First-principles data

## orthorhombic ordered K0.5Na0.5CuS in Pmma, Cm ordered phase, 57% dissimilar pairs
HSE results
calculated band gap: 1.50 eV

## Bi2Se3 in P31c, +2% biaxial strain in the (10-10) plane
r²SCAN results
mean atomic volume: 31.7 A^3/atom
measured: unstrained Bi2Se3 (R-3m): volume = 28.38 Å³/atom (diffraction)

## monoclinic Ca5Au2 in C2/c, -2.4% axial strain in the [010] direction
GGA-PBEsol results
density of states within about 0.4 eV of the Fermi energy: 0.837 states/eV per atom
energy relative to the unstrained structure: 1.540 meV atom⁻¹
uniaxial tensile stress (negative in compression): -0.599 GPa

## Sc2SeTe2 in R-3m
HSE results
calculated direct band gap: 1.790 eV

## SmS2 in P4/nmm
PET-OMat-S (machine-learned potential) results
remark: doubtful: it includes the strain energy of another functional's geometry
structural energy difference relative to the P21/c form: 67.66 meV atom⁻¹

## cubic HfNb3Co8Cu4 in Pm-3m
rMS-RPBEl results
remark: doubtful: it includes the strain energy of another functional's geometry
heat of formation: -0.08 eV per atom

## rhombohedral IrCo2PtAl4 in R-3m
HISS results
density of states within about 0.2 eV of the Fermi energy: 0.210 states/eV per atom
spin polarisation near the Fermi level: -0.12 %
max. atomic spin moment ms: 1.638 μB

## tetragonal Ti2FeIr2CuGa2 in P-4m2, under biaxial strain of -1.5% in the (001) plane
r²SCAN results
magnetization M: 0.17 μ_B/atom